First-principles data

Compound & Symmetry & observed & Theory & Result \\
\hline
CuK$_{2}$O$_{2}$ & Cmmm & - & r2SCAN+rVV10 & calculated minimum direct energy gap 1.41 eV \\
VNaH$_{4}$ & P4mm & - & r2SCAN & mass density 2.57 g cm⁻³; ΔE vs. competing phases 42 meV/atom; cohesive energy (E$_{coh}$) 2.71 eV/atom; total DOS at the Fermi energy 0.05 per eV per atom \\
In$_{2}$FeO$_{5}$H & C2/c & - & r2SCAN+rVV10 & mass density 6.26 g cm⁻³; ΔE vs. competing phases 117 meV/atom; cohesive energy (E$_{coh}$) 4.60 eV/atom \\
bismuth triselenide & C2/m & Bi2Se3 (hexagonal, R-3m): density = 7.5 g/cm³ (298 K) & r2SCAN+D4 & mass density 7.44 g cm⁻³; ΔE vs. competing phases 62 meV/atom \\
Ru2VSi & Fm-3m & - & r2SCAN & G-modulus 149 GPa; Young's modulus 377 GPa \\
rhombohedral perovskite caesium germanium chloride & - & CsGeCl3 (hexagonal): density = 3.15 g/cm³ (298 K) & r2SCAN+rVV10 & mass density 3.37 g cm⁻³; cohesive energy (E$_{coh}$) 3.35 eV/atom \\
PtMnSr$_{2}$O$_{6}$ & Fm-3m & - & PBE & mass density 7.13 g cm⁻³; ΔE vs. competing phases 154 meV/atom; cohesive energy (E$_{coh}$) 4.93 eV/atom; total DOS at the Fermi energy 0.39 per eV per atom \\
Ca2YFe2N5 & Immm & - & r2SCAN & maximum atomic magnetic moment μ$_{max}$ 2.32 μB; magnetization 0.00 T; magnitude of the spin polarisation of the Fermi-level density of states 0.0 %; energy gain of the FM state over the most stable alternative spin configuration -114 meV per magnetic atom \\
RaMg2Cl6 & P-31m & - & HSE06 & calculated electronic band gap 6.69 eV \\
iron(III) phosphate-II & - & FePO4 (heterosite, Pnma): formation enthalpy = -299.6 kcal/mol & r2SCAN+U+rVV10 & E$_{form}$ -2.18 eV/atom \\
titania & C2 & TiO2 (P42/mnm): volume = 10.41 Å³/atom (diffraction) & r2SCANh & average volume per atom 12.8 Å³ per atom \\
Ba2YCu3O7 & Pmmm & density = 6.3 g/cm³ (oxygen content 7-x) & r2SCAN & mass density 6.43 g cm⁻³; ΔE vs. competing phases 9 meV/atom; cohesive energy (E$_{coh}$) 5.12 eV/atom; total DOS at the Fermi energy 0.19 per eV per atom \\